GeSiO4 [C2], at 9 GPa by MACE-MPA-0 (machine-learned potential) -> cell volume per atom 13 A^3/atom
Li2Mn3GaO8 [R-3m], at 12 GPa by r2SCAN -> cell volume per atom 9 A^3/atom
BiAl3O6 [R3] by PBEsol -> cell volume per atom 10 A^3/atom
body-centered cubic Mo by PBE -> cell volume per atom 16 A^3/atom [measured: volume = 15.57 Å³/atom (diffraction)]
NiAl [Pnma] by PBE -> cell volume per atom 12 A^3/atom [measured: NiAl (Pm-3m): volume = 11.96 Å³/atom (diffraction)]
ordered Zn0.5Cd0.5Sn2O3 [Cm, No. 8] by PBE -> cell volume per atom 18 A^3/atom
ordered Ni2Ge0.5Si0.5 [P-6m2, No. 187] by PET-OMat-S (machine-learned potential) -> cell volume per atom 11 A^3/atom
Bi2O6ScTi [R3, No. 146] by PET-MAD-S 1.6 (machine-learned potential) -> cell volume per atom 13 A^3/atom
Al2AsGaLa2 [Imm2, No. 44] by PBEsol -> cell volume per atom 23 A^3/atom
rhombohedral perovskite LaNiO3 by r2SCAN -> cell volume per atom 11 A^3/atom [measured: volume = 11.25 Å³/atom (diffraction)]
Au2InPbSn2 [R3m, No. 160] by PBEsol -> cell volume per atom 25 A^3/atom
Cu2S4SnZn [I-4, No. 82], biaxial ε_∥ = +1%, (001) plane by r2SCAN -> cell volume per atom 20 A^3/atom [measured: unstrained Cu2S4SnZn (I-4): volume = 20.02 Å³/atom (293 K, diffraction)]
SiGe [P-3m1] by Tersoff (force field) -> cell volume per atom 21 A^3/atom
AlNi3 [Fm-3m, No. 225], pressurized to 12 GPa by LAK -> cell volume per atom 11 A^3/atom
AuCuSn2 [P-3m1, No. 164] by RPBE -> cell volume per atom 22 A^3/atom
Ba2CoHgO4 [P4/mmm, No. 123], +0.75% [100] uniaxial strain by PET-OMat-S (machine-learned potential) -> cell volume per atom 19 A^3/atom
β-ClCu, +1.6% [1-100] uniaxial strain by r2SCAN+D3(BJ) -> cell volume per atom 19 A^3/atom [measured: unstrained ClCu (P63mc): volume = 21.25 Å³/atom (diffraction)]
L12 Ni3Mn [Pm-3m] by PET-OMat-S (machine-learned potential) -> cell volume per atom 11 A^3/atom [measured: volume = 11.60 Å³/atom (diffraction)]
Cl12Cs4GeHf [R-3m, No. 166] by PET-OMat-S (machine-learned potential) -> cell volume per atom 34 A^3/atom
Cl3P3Pb2Ti2 [P-6m2, No. 187], pressurized to 1 GPa by MACE-MPA-0 (machine-learned potential) -> cell volume per atom 21 A^3/atom
zinc-blende AlP, biaxial ε_∥ = +1%, (001) plane by PBEsol -> cell volume per atom 21 A^3/atom
α-cristobalite O2Si by PET-OMat-S (machine-learned potential) -> cell volume per atom 15 A^3/atom [measured: volume = 14.27 Å³/atom (diffraction)]
Hf5N6Zr [P-6m2, No. 187] by MACE-MPA-0 (machine-learned potential) -> cell volume per atom 12 A^3/atom
ordered PbSe0.6Te0.4 [C2/m, No. 12], biaxial ε_∥ = -0.8%, (0001) plane by PET-OMat-S (machine-learned potential) -> cell volume per atom 32 A^3/atom
GaZn [P4/mmm, No. 123] by r2SCAN -> cell volume per atom 17 A^3/atom
Ga3AlP2As2 [Cm], +1.5% uniaxial strain along [001] by r2SCAN+D4 -> cell volume per atom 21 A^3/atom
AlGa2N3 [P3m1, No. 156], +1.6% [0001] uniaxial strain by revPBE -> cell volume per atom 12 A^3/atom
HfZr2TiO8 [C222] by PBEsol -> cell volume per atom 13 A^3/atom
Zn2GaIn3O8 [R-3m] by r2SCAN -> cell volume per atom 12 A^3/atom
FeTi [Pm-3m, No. 221] by PBEsol -> cell volume per atom 12 A^3/atom [measured: volume = 13.18 Å³/atom (diffraction)]
ordered AlAs0.75Sb0.25 [R3m, No. 160], pressurized to 8 GPa by SevenNet-0 (machine-learned potential) -> cell volume per atom 23 A^3/atom
ordered NbAs0.5P0.5 [Cm, No. 8], -3% [100] uniaxial strain by PBEsol -> cell volume per atom 16 A^3/atom